DFT results

Calculations on CuGaO2 (P3m1) with DFT-PBE yield a volume of 12.7 Å³ per atom. Measurements on CuGaO2 (R-3m) find a volume of 11.32 Å³/atom (diffraction).
With DFT-PBEsol, we obtain for ScInAlN3 (Imm2, No. 44) a volume of 10.8 Å³ per atom.